Q: What does optB88-vdW give for Mg2HgZnSe4 [P-4m2]?
A: The cell volume per atom is 27 Å³/atom.

Task: estimate the PET-OMAD-S+D3(BJ) (machine-learned potential) result for TlSiS3 [P-31m] (+0.5% biaxial strain in the (0001) plane).
Answer: cell volume per atom 21 Å³/atom

Q: What does GGA-PBEsol give for Y6Ag3AuIn2 [I4mm]?
A: The cell volume per atom is 24 Å³/atom.

Task: estimate the GGA-PBEsol result for ordered ZnSe₀.₂₅S₀.₅Te₀.₂₅ [I-4] ((100) in-plane biaxial strain of -1%).
Answer: cell volume per atom 22 Å³/atom

Task: estimate the r²SCAN result for LaCuAuGe₂ [F222].
Answer: cell volume per atom 20 Å³/atom

Q: What does HSE give for CaMg₂Cd₂ [I4/mmm]?
A: The cell volume per atom is 26 Å³/atom.

Task: estimate the HSE result for Ca₂AgAu₅Ga₄ [Immm].
Answer: cell volume per atom 20 Å³/atom

Q: What does DFT-LDA give for MgTiF₆ [Fm-3m]?
A: The cell volume per atom is 14 Å³/atom.

Task: estimate the r²SCAN result for BaIrSiO₆ [P312] (+2% [11-20] uniaxial strain).
Answer: cell volume per atom 14 Å³/atom

Q: What does GGA-PBEsol give for Sc2Ti2O7 [C2/m]?
A: The cell volume per atom is 13 Å³/atom.

Task: estimate the GGA-PBEsol result for Hf₃MoRu₂ [P4/mmm].
Answer: cell volume per atom 17 Å³/atom

Task: estimate the GGA-PBEsol result for Ag₂CuRu [I-4m2].
Answer: cell volume per atom 15 Å³/atom

Task: estimate the r²SCAN result for ordered In₀.₅Ga₀.₅P₀.₅As₀.₅ [P3m1].
Answer: cell volume per atom 24 Å³/atom

Task: estimate the optB88-vdW result for LiAgTeBr₆ [R3].
Answer: cell volume per atom 29 Å³/atom

Q: What does GGA-PBEsol give for Fr₂AsOCl₄F [I4mm] (-1.6% [001] uniaxial strain)?
A: The cell volume per atom is 28 Å³/atom.

Q: What does HSE give for ordered In₀.₅Ga₀.₅As₀.₅Sb₀.₅ [P4mm] ((001) in-plane biaxial strain of +1.5%)?
A: The cell volume per atom is 26 Å³/atom.

Q: What does HSE give for Cs₂WOCl₅ [I4mm]?
A: The cell volume per atom is 31 Å³/atom.

Q: What does GFN1-xTB (tight binding) give for GeC [R-3m] ((0001) in-plane biaxial strain of -1%)?
A: The cell volume per atom is 13 Å³/atom.

Q: What does GGA-PBEsol give for infinite-layer CaCuO₂ (+1.5% [110] uniaxial strain)?
A: The cell volume per atom is 12 Å³/atom.

Q: What does DFT-LDA give for NiAs-type TiS ((10-10) in-plane biaxial strain of -1.6%)?
A: The cell volume per atom is 14 Å³/atom.
Experiment gives unstrained TiS (P63/mmc) a volume of 15.18 Å³/atom (diffraction).

Q: What does MACE-MPA-0 (machine-learned potential) give for Na2CuAsSe4 [I-42m]?
A: The cell volume per atom is 28 Å³/atom.

Q: What does MACE-MPA-0 (machine-learned potential) give for MnFeIr₆Al₄ [C2/m]?
A: The cell volume per atom is 14 Å³/atom.

Q: What does HSE give for MgLa₂Y [P4mm] ((001) in-plane biaxial strain of -1.6%)?
A: The cell volume per atom is 33 Å³/atom.

Task: estimate the GGA-PBEsol result for beta-Sn [I41/amd] (+1% uniaxial strain along [001]).
Answer: cell volume per atom 27 Å³/atom
Experiment gives unstrained Sn (I41/amd) a volume of 27.05 Å³/atom (diffraction).

Task: estimate the GGA-PBEsol result for Hf6Mo2WPd3 [Cmmm] (remark: doubtful: it relaxed to a cell whose proportions differ from the given one's by over 8%).
Answer: cell volume per atom 18 Å³/atom

Q: What does rev-vdW-DF2 give for 3R-WS₂ (-0.5% [11-20] uniaxial strain)?
A: The cell volume per atom is 18 Å³/atom.
Measurements on unstrained WS2 (R3m) find a volume of 17.74 Å³/atom (diffraction).

Q: What does r2SCAN+rVV10 give for beta-V₂O₅ [P2₁/m]?
A: The cell volume per atom is 11 Å³/atom.
Experimentally, V2O5 (Pmmn) has a volume of 12.91 Å³/atom (diffraction).

Q: What does GGA-PBEsol give for Sc₆Bi₂SbS₃ [C2/m] (+0.8% [010] uniaxial strain)?
A: The cell volume per atom is 21 Å³/atom.

Task: estimate the DFT-LDA result for ordered HgIn₀.₅Al₀.₅I₂ [P1].
Answer: cell volume per atom 35 Å³/atom

Task: estimate the GGA-PBEsol result for BeZnSe₂ [R3m].
Answer: cell volume per atom 20 Å³/atom

Task: estimate the optB86b-vdW result for SrMgO₂ [P3₁21].
Answer: cell volume per atom 15 Å³/atom

Task: estimate the r²SCAN result for Rb₂CaMgBi₂ [P-4m2].
Answer: cell volume per atom 39 Å³/atom